MACE-MPA-0 (machine-learned potential) predicts that Ga2ZnSnO6 [P-6m2] has a formation energy from the elements of -1.52 eV/atom.

PBEsol predicts that ordered Al0.5Ga0.5Sb0.25As0.75 [Pm] has a volume of 24.2 Å³ per atom.

PBE predicts that FeCdOTe [Cmmm] has a D(E) averaged from about 0.4 eV below to about 0.4 eV above EF of 0.809 states/eV per atom and a maximum spin magnetic moment on a single atom of 2.859 μB.

WC gives NiSi [P4/mmm] a D(E) averaged from about 0.4 eV below to about 0.4 eV above EF of 0.329 states/eV per atom.

PBEsol predicts that SnZnLa2O6 [P4/mmm] has a mass density of 7.207 g/cm³, an average distance from each atom to its closest neighbor of 2.128 angstrom, a length of lattice vector a of 3.981 angstrom, a unit-cell edge length c of 8.111 angstrom and an average nearest-neighbor distance at the 2-coordinate Sn site of 1.990 angstrom.

HSEsol predicts that an ultrathin sheet of CuCl2 (in-plane strain: +0.5%, biaxial) has a magnetization M of 0.33 μB per atom.

SevenNet-l3i5 (machine-learned potential) gives Sc2AlGaN4 [Pm] a volume of 12.8 Å³ per atom.

MACE-MPA-0+D3(BJ) (machine-learned potential) predicts that β-GaS [P6_3/mmc] ((0001) biaxial strain, ε∥ = -2.25%, ε⊥ = 0) has a lowest zone-center optical phonon frequency (negative if imaginary) of 24.37 cm-1.

PBE+D3(BJ) predicts that Sn4ZrS10 [P-3m1] (ε_biax = +0.8% in the (0001) plane) has a length of lattice vector a of 3.690 angstrom, a unit-cell edge length c of 28.72 angstrom, a mass density of 4.348 g/cm³, an average distance from each atom to its closest neighbor of 2.584 angstrom, a shortest center-to-vertex distance in the Zr coordination polyhedron of 2.569 angstrom and a largest Zr–ligand distance in the first coordination shell of 2.569 angstrom.

Experiment gives PtRb2C2 (P-3m1) a volume of 26.08 Å³/atom (diffraction). PET-OMAD-S (machine-learned potential) predicts that PtRb2C2 [P-3m1] has a volume of 25.6 Å³ per atom.

rev-vdW-DF2 predicts that Sn2Ge2SSe3 [Pm] has a shortest center-to-vertex distance in the S coordination polyhedron of 2.426 angstrom and a largest S–ligand distance in the first coordination shell of 2.531 angstrom.

PBEsol predicts that Co3Ti3Ge2Si [P-62m] has a D(E) averaged from about 0.2 eV below to about 0.2 eV above EF of 0.847 states/eV per atom, a spin polarisation in the vicinity of the Fermi level of 2.72 % and a maximum spin magnetic moment on a single atom of 0.071 μB.